Compound	Symmetry	System	observed	Functional	Remark	Result
AgCu2I3	I-4m2	-	-	WC	-	conduction-band effective mass 0.14 m_0
SnSiO4	P21	-0.8% biaxial strain in the (100) plane	-	GGA-PBE	-	strain-induced change in total energy 0.475 meV/atom; mean in-plane stress (negative in compression) -0.292 GPa
perovskite BaSnO3	-	-	bulk modulus = 146 GPa (cubic, ceramic)	LDA	-	bulk elastic modulus 166 GPa
Ca6AgIn	P-6m2	-	-	r²SCAN	-	formation energy per atom -0.15 eV/atom
Fe7Ru	P-6m2	at 4 GPa	-	rev-vdW-DF2	doubtful	N(E) within ~0.2 eV of E_F 1.161 states/eV per atom
In4ClSe2S	Cm	-	-	GGA-PBE	-	mean distance between the chlorine site and the 2 closest atoms 2.696 angstrom
CO2	Fd-3m	-	-	GGA-PBE	-	computed band-gap energy 4.29 eV
Nb2Zr2TiN5	R-3m	-	-	SCAN	-	average volume per atom 11.0 Å³ per atom
ScInBN3	P3m1	-	-	GGA-PBEsol	-	crystal density 6.061 g cm⁻³; average nearest-neighbor distance 2.088 angstrom; length of lattice vector a 3.026 angstrom; c 7.344 angstrom; mean distance between the boron site and the 6 closest atoms 1.979 angstrom
Ruddlesden–Popper Li2SrNb2O7	I4/mmm	+3% biaxial strain in the (001) plane, other dimensions held	-	GGA-PBEsol	doubtful: the differences between the cells may be largely numerical noise or rounding	directional harmonic mean hole mass ⟨1/m_h*⟩⁻¹ 1.775 m_0
HfO2	P42/nmc	-0.8% uniaxial strain along [100]	unstrained HfO2 (P21/c): highest zone-centre phonon = 773 cm⁻¹ (Raman scattering)	r²SCAN	without LO-TO splitting	maximum zone-center phonon frequency (no LO-TO splitting) 681 cm⁻¹
SrBaOsO4	I4mm	-	-	MACE-MPA-0 (machine-learned potential)	-	bulk elastic modulus 117 GPa
CuFeNi4O8	F-43m	-	-	PBE+U	-	maximum local spin moment 4.180 μB
In2SeS	R3m	+0.75% biaxial strain in the (0001) plane	-	PBE+D3(BJ)	-	average volume per atom 28.0 Å³ per atom
YSn3	Fm-3m	at 3 GPa	-	LDA	-	N(E) within ~0.2 eV of E_F 0.708 states/eV per atom
WCr3O8	Pm	-	-	revPBE	-	net magnetic moment μ 0.63 μB per atom